formula, symmetry, system, method, result, measured
ω-WB₂, -, -, HSE06, "near-Fermi-level density of states (DOS, window half-width ≈ 0.4 eV) 0.224 states/eV per atom; Hill shear modulus 249.9 GPa; aggregate Young's modulus Y (VRH) 605.0 GPa; stiffness matrix element C11 643.8 GPa; stiffness matrix element C12 154.4 GPa; stiffness matrix element C13 195.6 GPa", -
delta-Al₃Ni₂, P3̄m1, under +2.25% shear between [11̄00] and [0001], HSE12, "near-Fermi-level density of states (DOS, window half-width ≈ 0.2 eV) 0.186 states/eV per atom", -
cubic CuRh₂Se₄, Fd3̄m, -2.25% (100) biaxial strain, PBEsol, mean atomic volume 18.9 Å³ per atom, -
rhombohedral SrSiF₆, R3̄, -, r²SCAN, electron effective mass 0.54 m_0, -
cubic Li₃AsO₄, P4̄3n, -, r²SCAN, lowest photon energy hν with α ≥ 10 μm⁻¹ 5.662 eV; reflectance at 589 nm 7.224 %; RI at 589 nm 1.735; k at 589 nm 0.000; RI at 193 nm 2.104; k at 193 nm 0.321, -
monoclinic ordered Mo₀.₇₅W₀.₂₅O₃, Cm, -, GW (G0W0@HSE06), calculated smallest valence-to-conduction band gap at the same k-point 3.510 eV, -
orthorhombic Mn₃Sn₂, Pnma, under +3.6% shear between [100] and [010], r²SCAN, "near-Fermi-level density of states (DOS, window half-width ≈ 0.4 eV) 0.598 states/eV per atom; spin polarisation near the Fermi level -44.09 %; maximum spin magnetic moment on a single atom 3.809 μB", "unstrained Mn3Sn2 (Pnma): ordered moment 2.3 μB (powder, for Mn, neutron diffraction at low temperature)"
orthorhombic Ta₃WAl₁₂, Immm, +1% (001) biaxial strain, mBEEF, "near-Fermi-level density of states (DOS, window half-width ≈ 0.4 eV) 0.278 states/eV per atom", -